With rSCAN, we obtain for zinc-blende GaP (F-43m) a calculated minimum direct band gap of 2.255 eV. When it is measured, the smallest direct gap is 2.89 eV (zincblende, 0 K).
Calculations on Bi3 Eu1 (P4/mmm) with DFT-PBEsol yield a density ρ of 10.85 g/cm^3.
Calculations on Ba2 O6 Pb1 Zr1 (P4/mmm) (+0.5% (110) biaxial strain) with DFT-PBE yield an average electron effective mass of 0.29 m_0.
With DFT-PBE, we obtain for Hf2TiNiSi8 (Pm) (+1.5% biaxial strain in the (001) plane) a DOS within ~0.4 eV of EF of 0.286 states/eV per atom.
With PBEsol+SOC, we obtain for Hf2 Si8 Ti3 Zr3 (Pmm2) (P = 12 GPa) a DOS within ~0.4 eV of EF of 0.517 states/eV per atom.
With DFT-PBE, we obtain for Ge1 Sn1 (Fmmm) (+1.5% (001) biaxial strain) an average volume per atom of 24.5 Å³/atom.
Calculations on Hf1 N6 Zr5 (Pmmm) with PET-OMat-S (machine-learned potential) (remark: without LO-TO splitting) yield a top zone-centre optical mode of 498 cm-1.
With DFT-PBE, we obtain for NiCr2O4 (Imma) a formation energy from the elements of -1.61 eV per atom. As measured, NiCr2O4 (phase not stated) has a formation enthalpy of -1392 kJ/mol, or -2.0617 eV/atom (298 K).
Calculations on B2 RuZr (Pm-3m) with WC yield an average volume per atom of 17.0 Å³/atom. Experiment gives it a volume of 17.16 Å³/atom (diffraction).
With PET-OMat-S (machine-learned potential), we obtain for I1 Li1 (Fm-3m) (P = 4 GPa) (remark: without LO-TO splitting) a top zone-centre optical mode of 205 cm-1. Experiment gives I1 Li1 (Fm-3m) a highest zone-centre phonon of 144 cm⁻¹ (film, far-infrared transmission).
With r2SCAN0, we obtain for beta-GaSe a calculated minimum direct band gap of 2.675 eV. As measured, GaSe (P63/mmc) has a smallest direct gap of 1.97 eV (powder, diffuse reflectance).
Calculations on As3 Ga1 Sb2 (I-4m2) with DFT-PBE yield a formation energy from the elements of 0.13 eV per atom.
With DFT-PBEsol, we obtain for γ′-Ni3Ga (in the Ni3Si lattice) a net magnetic moment μ of 0.15 μ_B/atom. As measured, Ni3Ga (Pm-3m) has a saturation moment per atom of 0.029 μB (doped with 0.1 at.% Fe; printed per Fe atom, magnetization).
With DFT-PBEsol, we obtain for KLaTiNbO6 (F-43m) (at 2.5 GPa) an average volume per atom of 12.1 Å³/atom.
With DFT-PBEsol, we obtain for a two-dimensional (2D) nanosheet of B1 N1 (+0.75% equibiaxial in-plane strain) a mean nearest-neighbour distance of 1.456 Å, a thickness between the outermost atoms of 0.000 Å, a smallest first-neighbour distance of boron of 1.456 Å and a longest B bond length in the first coordination shell of 1.456 Å.
Calculations on Al3 Ga1 O6 (R3) (+1.6% (0001) biaxial strain) with HSE06@PBE yield a calculated VBM–CBM gap of 5.89 eV. In experiments on Al3 Ga1 O6 (alloy, R-3c), the band gap is 7.88 eV (film, XPS energy-loss onset).
Calculations on Mn1 Ni1 S2 (R-3m) with DFT-PBEsol (remark: doubtful) yield a formation energy from the elements of -0.38 eV per atom.
Calculations on C2 Si1 Ta1 (P3m1) (P3m1 site ordering, fraction of unlike pairs = 25%) with PET-OMat-S (machine-learned potential) yield an average volume per atom of 12.4 Å³/atom.
Calculations on Ge3 Sn1 (P-6m2) with PET-OMat-S (machine-learned potential) yield an average volume per atom of 27.0 Å³/atom.
With DFT-PBEsol, we obtain for Al3 As2 Ga1 P2 (Pm) (uniaxially strained by +0.8% along [001]) an average volume per atom of 21.7 Å³/atom.
Calculations on anhydrite (CaSO4) (Cmcm) with SevenNet-0 (machine-learned potential) yield a formation energy from the elements of -2.24 eV per atom. Experiment gives it a formation enthalpy of -1432.7 kJ/mol (298 K).
With DFT-PBEsol, we obtain for Li2SnN2 (P-3m1) (+1.5% uniaxial strain along [0001]) a low-frequency dielectric constant of 17.2.
Calculations on N2 Zr3 (R-3c) with DFT-PBE yield an a of 5.655 Å, a c lattice constant of 15.74 Å, a density ρ of 6.894 g/cm^3, a mean nearest-neighbour distance of 2.270 Å, a smallest first-neighbour distance of zirconium of 2.270 Å and a longest Zr bond length in the first coordination shell of 2.308 Å.
Calculations on WC-type MoP (uniaxially strained by -1.6% along [0001]) with SevenNet-0 (machine-learned potential) yield an energy relative to the unstrained structure of 2.623 meV/atom and an axial stress under uniaxial loading (tensile positive) of -3.580 GPa.
Calculations on O3 Pd1 Sr2 (Immm) (under biaxial strain of +1.5% in the (100) plane, other dimensions fixed) with MACE-MPA-0 (machine-learned potential) yield a lowest zone-centre optic mode frequency (negative when imaginary) of -59.90 cm-1.
With DFT-PBEsol, we obtain for Co1 Fe2 Ni1 (Pmm2) a density ρ of 8.716 g/cm^3, a mean nearest-neighbour distance of 2.418 Å, an a of 2.600 Å, a b of 4.048 Å, a c lattice constant of 4.152 Å and a mean distance between the cobalt site and the 12 closest atoms of 2.499 Å.
With DFT-PBEsol, we obtain for ThSi (P63/mmc) (+3% uniaxial strain along [0001], other dimensions held) a DOS within ~0.2 eV of EF of 0.341 states/eV per atom, a ⟨vF⟩ of 2.687 10⁵ m/s, an energy relative to the unstrained structure of 15.33 meV/atom and an axial stress under uniaxial loading (tensile positive) of 4.945 GPa.
Calculations on KScHf2O6 (Amm2) (on the lattice of KScTi2O6) with DFT-r2SCAN (remark: doubtful) yield an average electron effective mass of 2.27 m_0.
With rev-vdW-DF2, we obtain for O2 Sn1 Zn1 (P4/nmm) an average volume per atom of 17.1 Å³/atom.
With PET-OMAD-S (machine-learned potential), we obtain for As1 Ga1 Ni2 (Pmn2_1) (uniaxially strained by -1% along [010]) an average volume per atom of 13.2 Å³/atom.
With PET-MAD-S 1.6 (machine-learned potential), we obtain for Cl1 Lu1 O3 Ti1 (C2/m) (-1.6% (010) biaxial strain) an average volume per atom of 14.2 Å³/atom.
Calculations on Al2 As1 Sb1 (P3m1) (uniaxially strained by +3% along [1-100]) with PET-OMat-S (machine-learned potential) yield a lowest zone-centre optic mode frequency (negative when imaginary) of 57.30 cm-1.